Simulation summary

Formula	Space group	Case	Functional	Remark	Result	lab value
MoReS4	-	sheet	RPBE	-	electronic density of states near the Fermi level (within about 0.2 eV) 0.595 states/eV per atom	-
HfTaC2	P4/mmm	on the lattice of VTaC2	GGA-PBE	-	electronic density of states near the Fermi level (within about 0.2 eV) 0.243 states/eV per atom; average vF 8.379 10⁵ m/s	-
Hg2SSe	R-3m	-	GGA-PBE	-	electronic density of states near the Fermi level (within about 0.2 eV) 0.486 states/eV per atom; average vF 5.387 10⁵ m/s; Hill-averaged shear modulus GH 16.75 GPa; E_VRH 46.06 GPa; elastic stiffness constant C11 85.92 GPa; elastic stiffness constant C12 50.70 GPa	-
Mg2Ni	I4/mcm	-	LDA (VWN)	doubtful	electronic density of states near the Fermi level (within about 0.2 eV) 0.341 states/eV per atom	-
Ti3VC2N2	R3m	-1.5% biaxial strain in the (0001) plane	r²SCAN	-	electronic density of states near the Fermi level (within about 0.2 eV) 0.395 states/eV per atom; total energy per atom referenced to zero strain 8.783 meV atom⁻¹; mean in-plane stress σ∥ (positive = tensile) -9.633 GPa	-
MoB4	#71	-	AM05	-	electronic density of states near the Fermi level (within about 0.2 eV) 0.081 states/eV per atom	-
PtCoO2	R-3m	-	GGA-PBE	doubtful	electronic density of states near the Fermi level (within about 0.2 eV) 0.194 states/eV per atom	-
NiAs-type CrSe	P63/mmc	+3.6% shear strain between [1-100] and [0001]	GGA-PBE	not the ground state	electronic density of states near the Fermi level (within about 0.2 eV) 0.584 states/eV per atom; spin polarization ratio near the Fermi energy 37.15 %; maximum local spin moment 3.558 Bohr magnetons; total energy per atom referenced to zero strain 2.503 meV atom⁻¹; stress in shear 1.138 GPa	unstrained CrSe (P63/mmc): ordered moment 2.9 μB (powder, for Cr, in the basal plane, neutron diffraction)
B2 TiRu	-	at 3 GPa	DFT-LDA	-	electronic density of states near the Fermi level (within about 0.2 eV) 0.274 states/eV per atom; average vF 6.968 10⁵ m/s; free-carrier plasma energy averaged over all directions 5.280 eV; directionally averaged resistivity–mean free path product 13.29 10⁻¹⁶ Ω m²	-
La2ScHf	#25	-	GGA-PBEsol	-	electronic density of states near the Fermi level (within about 0.2 eV) 1.791 states/eV per atom; average vF 2.055 10⁵ m/s	-
MoP	#187	-1.5% biaxial strain in the (0001) plane, other dimensions held	GGA-PBE	-	electronic density of states near the Fermi level (within about 0.2 eV) 0.369 states/eV per atom; average vF 6.515 10⁵ m/s; total energy per atom referenced to zero strain 9.736 meV atom⁻¹; mean in-plane stress σ∥ (positive = tensile) -7.428 GPa	-
GeSiCSn	#6	-1.5% biaxial strain in the (010) plane	rev-vdW-DF2	-	electronic density of states near the Fermi level (within about 0.2 eV) 0.322 states/eV per atom	-
B1 HfN	-	-	GGA-PBE	-	electronic density of states near the Fermi level (within about 0.2 eV) 0.312 states/eV per atom; average vF 10.60 10⁵ m/s	-
Ta3Zr2NbN3	#8	-	GGA-PBE	-	electronic density of states near the Fermi level (within about 0.2 eV) 0.326 states/eV per atom	-
InS	#225	at 1 GPa	GGA-PBE	-	electronic density of states near the Fermi level (within about 0.2 eV) 0.502 states/eV per atom	-
MoSbI	#187	-	rev-vdW-DF2	-	electronic density of states near the Fermi level (within about 0.2 eV) 1.083 states/eV per atom	-
Cu2TlSe2	I4/mmm	-	GGA-PBE	-	electronic density of states near the Fermi level (within about 0.2 eV) 0.456 states/eV per atom	-
BaSrCoO3	#44	at 3 GPa	GGA-PBE	-	electronic density of states near the Fermi level (within about 0.2 eV) 0.699 states/eV per atom; spin polarization ratio near the Fermi energy -83.21 %; maximum local spin moment 1.311 Bohr magnetons	-
LiGaGe	#186	+1% biaxial strain in the (0001) plane	PBE+D3(BJ)	doubtful	electronic density of states near the Fermi level (within about 0.2 eV) 0.092 states/eV per atom	-
beta-tin Si	#141	-	GGA-PBEsol	-	electronic density of states near the Fermi level (within about 0.2 eV) 0.357 states/eV per atom; average vF 12.79 10⁵ m/s	-
ScNb3	#10	-2% uniaxial strain along [100]	GGA-PBEsol	-	electronic density of states near the Fermi level (within about 0.2 eV) 1.302 states/eV per atom; uniaxial stress σ (positive in tension) -1.517 GPa	-
BaPbH4	P-6m2	-	GGA-PBE	-	electronic density of states near the Fermi level (within about 0.2 eV) 0.048 states/eV per atom	-
Ti2VCN2	P-3m1	+1.6% uniaxial strain along [0001]	GGA-PBE	doubtful	electronic density of states near the Fermi level (within about 0.2 eV) 0.492 states/eV per atom; total energy per atom referenced to zero strain 3.155 meV atom⁻¹; uniaxial stress σ (positive in tension) 6.707 GPa	-
RuNiAl2	P4/mmm	-1.5% uniaxial strain along [100], other dimensions held	GGA-PBE	-	electronic density of states near the Fermi level (within about 0.2 eV) 0.344 states/eV per atom; average vF 5.360 10⁵ m/s	-
Sn2Pb3Si3	#6	-0.8% biaxial strain in the (001) plane	SCAN	-	electronic density of states near the Fermi level (within about 0.2 eV) 0.391 states/eV per atom	-
hcp Tc	-	at 5 GPa	SCAN	-	electronic density of states near the Fermi level (within about 0.2 eV) 0.935 states/eV per atom; average vF 5.555 10⁵ m/s	-
Ag2In2Sn	#8	-1% biaxial strain in the (100) plane	GGA-PBEsol	-	electronic density of states near the Fermi level (within about 0.2 eV) 0.354 states/eV per atom; total energy per atom referenced to zero strain 0.641 meV atom⁻¹; mean in-plane stress σ∥ (positive = tensile) -0.392 GPa	-
SrPbO3	#156	-	GGA-PBEsol	doubtful	electronic density of states near the Fermi level (within about 0.2 eV) 0.059 states/eV per atom	-
MoTeC2Se2	#10	-	r²SCAN	-	electronic density of states near the Fermi level (within about 0.2 eV) 0.291 states/eV per atom	-
CeS	#225	-	GGA-PBEsol	doubtful	electronic density of states near the Fermi level (within about 0.2 eV) 2.122 states/eV per atom	-
LaAu	Cmcm	at 1 GPa	GGA-PBE	-	electronic density of states near the Fermi level (within about 0.2 eV) 0.716 states/eV per atom; average vF 4.430 10⁵ m/s	-
MnPtTe2	Pmma	+2% uniaxial strain along [100], other dimensions held	GGA-PBEsol	-	electronic density of states near the Fermi level (within about 0.2 eV) 0.667 states/eV per atom; spin polarization ratio near the Fermi energy -20.20 %; maximum local spin moment 3.265 Bohr magnetons; total energy per atom referenced to zero strain 2.972 meV atom⁻¹; uniaxial stress σ (positive in tension) 2.490 GPa	-